Simulation summary

| crystal | space group | case | measured | method | result |
|---|---|---|---|---|---|
| rocksalt zirconium nitride | Fm3̄m, #225 | - | - | DFT (r2SCAN) | particle elongation (Gibbs–Wulff construction) 1; flatness of the minimum-surface-energy crystal shape 1; percentage area of the main crystallographic form in the equilibrium habit 93 %; weighted surface energy of the Wulff shape 1.624 J m⁻²; formation energy of a 5-nanometer particle -1.759 eV atom⁻¹; sphericity (Wulff construction) 0.82 |
| Ca2PN3 | Cmce | (010) surface | - | DFT (r2SCAN) | E_surf 0.89 J m⁻² |
| InHg₂CuSe₄ | Cm, #8 | - | - | r2SCANh | enthalpy of formation -0.43 eV atom⁻¹ |
| ScTbS₃ | Pnma, #62 | - | - | the study of doping limits (r2SCAN, against HSE06's band edges) | n-type doping limit below the conduction band minimum 0.19 eV; EF − EV at the p-type doping limit -0.23 eV; minimum of the electron and hole doping limits -0.23 eV |
| chalcopyrite AgInSe2 | I-42d | - | volume 27.00 Å³/atom (diffraction) | DFT (r2SCAN) | volume 28.1 Å^3/atom |
| SnIr₂Sb | Pmc2₁, #26 | (110) face | - | r2SCAN+rVV10 | E_vac − EF 4.74 eV |
| Zn₈Ge₄Si₄AsP₁₅ | P1, #1 | - | - | r2SCANh | volume 19.5 Å^3/atom |
| Al₂Pt₂La | P4/nmm, #129 | (112) face, slab: large | - | the study of adsorption in BEEF-vdW (on RPBE's structures) | Bayesian error estimate for the CO adsorption energy (BEEF-vdW) 0.14 eV |
| Rb₂GeTe₃O₁₂ | R3̄m, #166 | - | - | hybrid DFT (HSE06) | computed Eg^dir 2.84 eV |
| HfSn | P213 | (201) surface | - | DFT (r2SCAN) | E_vac − EF 4.05 eV |
| Ba₆Si₂O | P2₁/c, #14 | O vacancy | - | the study of a defect in DD-RSH-CAM (with r2SCAN's lattice and size correction) | distance of the deepest V_O defect level from a band edge, calculated with DD-RSH-CAM 0.07 eV; EC − ED (DD-RSH-CAM) 0.07 eV |
| tetragonal lead titanate | - | - | - | G0W0@r2SCAN (with r2SCAN's spin-orbit coupling added) | computed min. direct gap (G0W0, incl. SOC) 4.02 eV; computed Eg,dir − Eg (G0W0+SOC) 0.54 eV |